Q: What does r2SCAN give for Zr3Fe2Si3 [Cmcm]?
A: The K0 is 147 GPa.

Task: estimate the r2SCAN result for CrP2Se6 [R3].
Answer: K0 16 GPa

Q: What does r2SCAN give for Ba2Y2O5 [Pbam]?
A: The K0 is 86 GPa.

Task: estimate the r2SCAN result for ZnSiAsP [I212121].
Answer: K0 85 GPa

Q: What does r2SCAN give for Th3PN3 [R-3]?
A: The K0 is 108 GPa.

Task: estimate the r2SCAN result for Sc5In2O2 [Imma].
Answer: K0 88 GPa

Task: estimate the r2SCAN result for Ti3MoN4 [Pm-3m].
Answer: K0 312 GPa

Q: What does r2SCAN give for ScAlCO [R-3m]?
A: The K0 is 185 GPa.

Q: What does r2SCAN+rVV10 give for Sb4As2Se3 [P-3m1]?
A: The K0 is 36 GPa.

Q: What does r2SCAN give for YbMg2Bi2 [P-3m1]?
A: The K0 is 40 GPa.
In the lab, YbMg2Bi2 (P-3m1) shows a bulk modulus of 37.6 GPa (synchrotron XRD in a diamond anvil cell).

Task: estimate the r2SCAN result for Y4ZrSi3 [P-31m].
Answer: K0 81 GPa

Q: What does PBEsol give for YZr2N3 [I4/mmm]?
A: The K0 is 232 GPa.

Task: estimate the r2SCAN result for YNiAl2 [Cmcm].
Answer: K0 97 GPa

Q: What does r2SCAN give for ScCrOTe2 [P-1]?
A: The K0 is 28 GPa.

Q: What does r2SCAN give for Li2HgSnTe4 [I-42m]?
A: The K0 is 27 GPa.

Q: What does r2SCAN give for CaGd2O4 [Fd-3m]?
A: The K0 is 114 GPa.